Computed values

At the hybrid DFT (HSE06) level, Hf2 Pb1 Ra1 S6 (R3, rhombohedral) shows a computed band gap E_g of 2.00 eV. According to DFT (r2SCAN), F5 Li2 Nb1 O1 (Cm, monoclinic) has a computed band gap E_g of 4.80 eV. According to hybrid DFT (HSE06), Ca1 P2 Se6 Sn1 (Pc, monoclinic) has a computed band gap E_g of 2.29 eV. At the hybrid DFT (HSE06) level, I5 In1 Pb2 (P3m1, trigonal) shows a computed band gap E_g of 1.63 eV. According to r²SCAN+D4, high-temperature monoclinic BiPO4 has a computed band gap E_g of 4.52 eV. Measurements on it find an optical gap of 4.2 eV (from a Tauc plot for an indirect gap, at an unstated temperature, by diffuse reflectance, on a powder). At the GW (G₀W₀@r²SCAN) level, Ca1 O6 Sr1 Zr2 (P42mc, tetragonal) (start: r²SCAN) shows a computed band gap E_g of 6.00 eV. At the DFT (r2SCAN) level, Br1 Na1 O2 (P21/c, monoclinic) shows a computed band gap E_g of 2.46 eV. According to hybrid DFT (HSE06), Br3 In1 Na2 (P4/nmm, tetragonal) has a computed band gap E_g of 2.76 eV.